| formula | space group | observed | method | result |
|---|---|---|---|---|
| KSbSe2 | P-1 | - | r²SCAN+D3 | lattice parameter a 6.433 Å; lattice constant b 6.436 Å; lattice constant c 12.410 Å; α 99.37 degrees; unit-cell angle β 99.01 degrees; interaxial angle gamma 103.35 degrees |
| cubic perovskite CaO3Ti | - | a = 3.81 Å (perovskite (E2_1), indexed as cubic perovskite type) | LDA | lattice parameter a 3.804 Å |
| β-Cl4Se | - | - | LAK | lattice parameter a 16.445 Å; lattice constant b 9.901 Å; lattice constant c 14.939 Å; unit-cell angle β 117.02 degrees |
| orthorhombic C3Cr7 | - | a = 4.526, b = 7.01, c = 12.142 Å (diffraction, on the paper's own axes) | revPBE | lattice parameter a 4.524 Å; lattice constant b 6.927 Å; lattice constant c 12.124 Å |
| Pb5Ge3O11 | P3 | a = 10.19, c = 10.624 Å (ferroelectric, trigonal P3) | r²SCAN+rVV10 | lattice parameter a 10.174 Å; lattice constant c 10.630 Å |
| chalcopyrite AgGaS2 | I-42d | a = 5.755, c = 10.28 Å (chalcopyrite, 298 K) | optB86b-vdW | lattice parameter a 5.750 Å; lattice constant c 10.445 Å |
| B2Co3Y | P6/mmm | a = 5.051, c = 3.035 Å (diffraction) | revPBE | lattice parameter a 5.031 Å; lattice constant c 3.026 Å |
| rocksalt NSc | Fm-3m | a = 4.5 Å (rock salt) | LDA | lattice parameter a 4.427 Å |
| Cs2Hg6S7 | P4_2nm | a = 13.958, c = 4.159 Å (tetragonal) | rev-vdW-DF2 | lattice parameter a 14.104 Å; lattice constant c 4.199 Å |
| KTP-type O5PTiTl | - | a = 12.906, b = 6.468, c = 10.519 Å (293 K, diffraction, on the paper's own axes) | HSE06 | lattice parameter a 12.985 Å; lattice constant b 6.514 Å; lattice constant c 10.565 Å |
| BaS2Sn | P2_1/c | a = 6.092, b = 12.162, c = 6.246 Å (monoclinic, P21/c setting, powder XRD, on the paper's own axes) | r²SCAN0 | lattice parameter a 6.125 Å; lattice constant b 12.291 Å; lattice constant c 6.291 Å; unit-cell angle β 96.57 degrees |
| α-Li3N | - | a = 3.66, c = 3.88 Å (C32 type (approximately)) | HSE06 | lattice parameter a 3.596 Å; lattice constant c 3.844 Å |
| Na6OS8Si3 | P2_1/c | - | r²SCAN+rVV10 | lattice parameter a 6.743 Å; lattice constant b 14.239 Å; lattice constant c 17.339 Å; unit-cell angle β 112.61 degrees |
| Lu | P6_3/mmc | a = 3.503, c = 5.551 Å (α, hcp) | r²SCAN+D3 | lattice parameter a 3.453 Å; lattice constant c 5.563 Å |
| Cd2Sb2Sr | P-3m1 | a = 4.709, c = 7.822 Å (diffraction) | r²SCAN+D3 | lattice parameter a 4.719 Å; lattice constant c 7.805 Å |
| ErCl3 | C2/m | - | r²SCANh | lattice parameter a 6.823 Å; lattice constant b 11.785 Å; lattice constant c 6.581 Å; unit-cell angle β 109.66 degrees |